When TaRu2Co3 (P3m1) is calculated with MACE-MPA-0 (machine-learned potential), the volume is 13.2 Å³/atom.

When tetragonal ordered Cd<sub>0.2</sub>Zn<sub>0.8</sub>Se (I-4m2, No. 119) ([110], [001] shear strain component = +2.25%) is calculated with DFT (PBEsol), the computed smallest direct gap is 0.960 eV. In the lab, Cd0.2Zn0.8Se (alloy, zincblende, F-43m) shows a band gap of 2.37 eV (film, 300 K, spectroscopic ellipsometry).

When orthorhombic ordered Mg<sub>0.25</sub>Cd<sub>0.25</sub>Zn<sub>0.5</sub>S (Amm2, No. 38) (biaxially strained by +3.6% in the (010) plane) is calculated with revPBE, the computed smallest direct gap is 1.705 eV.

When orthorhombic Ga<sub>2</sub>BP<sub>3</sub> (Imm2, No. 44) (under 5 GPa pressure) is calculated with GLLB-SC, the hole mass (harmonic mean over directions) is 0.265 m_e.

When an isolated sheet of SnPtS<sub>4</sub> (ε<sub>xx</sub> = +3%, other strain components zero, x ∥ shortest lattice vector) is calculated with DFT (PBEsol), the electron effective mass is 0.53 m_e.

We ran HSE06@PBE on monoclinic ordered Hf<sub>0.5</sub>Zr<sub>0.5</sub>SSe (Pm, No. 6) (+2.4% uniaxial deformation along [010]) and found that its computed smallest direct gap is 1.475 eV.

We ran r²SCAN+rVV10 on monoclinic ordered Zr<sub>0.5</sub>Ti<sub>0.5</sub>TaIr<sub>2</sub>Si<sub>2</sub> (Pm, No. 6) and found that its density of states within about 0.4 eV of the Fermi level is 0.465 states/eV per atom.

We ran DFT (PBE) on aluminum nitride (biaxially strained by +2% in the (0001) plane, cell otherwise fixed) and found that its computed smallest direct gap is 3.581 eV. In experiments on unstrained AlN (2H, P63mc), the band gap is 6.2 eV (300 K).